Computed values

Q: What does DFT (PBEsol) give for alumotantite (aluminum orthotantalate)?
A: The lattice constant a is 4.474 Å, the lattice constant b is 11.30 Å, the lattice constant c is 4.767 Å, the density is 7.495 g/cm³, the mean distance to the nearest neighbour is 1.891 Å and the shortest distance from Al to its first shell of neighbours is 1.878 Å.
Experiment gives AlTaO4 (Pbcn) a = 4.473, b = 11.308, c = 4.775 Å (diffraction, on the paper's own axes) and a density of 7.47 g/cm³ (alumotantite).